crystal; symmetry; system; theory; remark; result; measured
Co4Al3Si; Im-3m; -; DFT-PBEsol; -; "energy of mixing from CoSi and CoAl in the Pm-3m structure -31.79 meV/atom; Poisson's ratio (Hill average) 0.293; longitudinal speed of sound in a polycrystal 7.188 km/s; transverse speed of sound in a polycrystal 3.887 km/s; elastic Debye temperature 580.9 K"; -
cubic AsCu3; Pm-3m; 3 GPa; rMS-RPBEl; -; density of states within about 0.2 eV of the Fermi level 0.273 states/eV per atom; -
tetragonal Ag2MnPbTe4; I-42m; -; DFT-PBEsol; without LO-TO splitting; highest zone-center phonon 230 cm⁻¹; -
orthorhombic RuIrGeSi; Cmmm; -; DFT-PBEsol; -; volume 13.4 Å³ per atom; -
monoclinic Ca2LaYZn2; Pm; -; HISS+SOC; -; volume 30.6 Å³ per atom; -
cubic TiIrCoAl; F-43m; 4 GPa; DFT-HSE06; -; volume 13.3 Å³ per atom; -
ilmenite NiTiO3; R-3; +3% uniaxial deformation along [1-100]; r²SCAN0; not the ground state; magnetic moment 0.40 μB per atom; unstrained NiTiO3 (R-3): saturation moment per atom 0.446 μB (in a saturating field, 1.5 K, pulsed-field magnetisation)
trigonal GaAlNAs; P3m1; -; DFT-PBEsol; -; "density of states within about 0.2 eV of the Fermi level 0.150 states/eV per atom; Drude plasma energy (mean over directions) 2.627 eV; Drude plasma energy (in the basal plane) 2.871 eV; Drude plasma energy (along c) 2.053 eV; resistivity times mean free path, ρλ (mean over directions) 40.51 10⁻¹⁶ Ω m²; resistivity times mean free path, ρλ (in the basal plane) 32.62 10⁻¹⁶ Ω m²"; -
Tl3OI; Pm-3m; -; HISS+SOC; doubtful: the gap is so narrow that the bands may be crossed or inverted; computed smallest direct gap 0.063 eV; -
orthorhombic TaGe2; Fddd; -; DFT-PBEsol; -; "density of states within about 0.2 eV of the Fermi level 0.393 states/eV per atom; Drude plasma energy (mean over directions) 4.632 eV; resistivity times mean free path, ρλ (mean over directions) 14.15 10⁻¹⁶ Ω m²"; -
gray As; R-3m; -3% uniaxial deformation along [11-20]; HSE06+D3(BJ); -; computed band gap 0.00 eV; unstrained As (Cmce): band gap 0.29 eV (quoted from a scanning tunnelling study)
PbMg2SeTe2; Cm; -; DFT-HSE06; -; computed smallest direct gap 2.539 eV; -
trigonal SrMg2N2; P-3m1; under biaxial strain of +2% in the (0001) plane; MGGAC; -; computed smallest direct gap 2.647 eV; -
triclinic ScAsSSe3; P1; -; DFT-PBEsol; without LO-TO splitting; highest zone-center phonon 405 cm⁻¹; -
La2Ti2GeO9; C2/m; -; HISS; doubtful; hole mass (harmonic mean over directions) 2.704 m_e; -
wurtzite InN; P63mc; +1.5% uniaxial deformation along [1-100]; DFT-r2SCAN; -; volume 15.7 Å³ per atom; unstrained InN (P63mc): volume 15.39 Å³/atom (diffraction)